Simulation summary

ordered Mg0.25Zn0.75S0.5Se0.5 in Pm; PBEsol; static k value: 9.2
NaLuS2 in R-3m, +3% biaxial strain in the (0001) plane; PBEsol; static k value: 14.5
Ba2AgO2F in R-3m; PBEsol; static k value: 12.0
ordered Cs0.5Rb1.5Se in P-4m2; PBEsol; static k value: 6.4
ordered ZnSe0.25Te0.75 in P3m1; PBEsol (remark: doubtful); static k value: 11.1
TlTeS in P1, +2.25% biaxial strain in the (001) plane, other dimensions held; r2SCAN (remark: doubtful); static k value: 21.7
BaSrCa2O2Te2 in P3m1, +2.4% biaxial strain in the (0001) plane; r2SCAN+D4; static k value: 14.3
RbK2H2F in I4/mmm, +0.75% biaxial strain in the (001) plane; PBEsol; static k value: 8.0
NaLiZnSiSe4 in Pc; PBEsol; static k value: 8.3
Fr2MgH4 in I4/mmm; SOGGA; static k value: 9.6
Rb3TeO3F3 in R3; r2SCAN; static k value: 7.0
cubic RbMgCl3, +1% biaxial strain in the (110) plane, other dimensions held; r2SCAN; static k value: 9.2
CaMg2S3 in Immm; r2SCAN; static k value: 17.7
BSiPN4 in R3, +4.5% biaxial strain in the (10-10) plane; PBEsol; static k value: 7.0
Li3TaSe4 in P-43m; PBEsol; static k value: 4.3
BeMg3SeTeS2 in Cm, +1.6% uniaxial strain along [010]; r2SCAN; static k value: 7.4
HfZr3O8 in P1; PBEsol; static k value: 25.1
Mg2C3 in Pnnm; PBEsol; static k value: 10.7
RbK2LaBr6 in R3, -0.5% biaxial strain in the (0001) plane; r2SCAN; static k value: 5.2
BaPtSeO6 in P312, on the lattice of BaPtTeO6; r2SCAN+D3(BJ); static k value: 11.3
NaCaLaBr6 in P3, on the lattice of NaSrLaBr6; PBEsol; static k value: 13.0
SrHfO3 in Cmcm, +3% biaxial strain in the (001) plane, other dimensions held; PBEsol; static k value: 63.5; vs measured: unstrained SrHfO3 (orthorhombic perovskite, Pnma): static permittivity 26.2 (300 K, parallel-plate capacitance)
RbKMgH4 in I4mm, at 15 GPa; PBEsol; static k value: 6.2
GeS2 in I-42d; PBEsol; static k value: 9.2
CdSc2SeTe3 in P1; PBEsol; static k value: 11.3
CsNbO3 in R3m; r2SCAN+D3(BJ); static k value: 11.5
Al4GeO8 in C2/m, -1% uniaxial strain along [100]; PBEsol; static k value: 8.8
ZnAlBTe4 in I-4; r2SCAN; static k value: 9.8
YTiNO2 in I2_12_12_1; r2SCAN+D3(BJ)-ATM; static k value: 115.0
BeSiP2 in I-42d; r2SCAN; static k value: 9.8
rhombohedral BaTiO3 in R3m, +1.6% biaxial strain in the (11-20) plane, other dimensions held; PBEsol; static k value: 38.6; vs measured: unstrained BaTiO3 (trigonal perovskite, R3m): static permittivity 500 (173 to 203 K, approximate, below 100 MHz)
Na2MgZrSe4 in P2/m; PBEsol (remark: doubtful); static k value: 40.1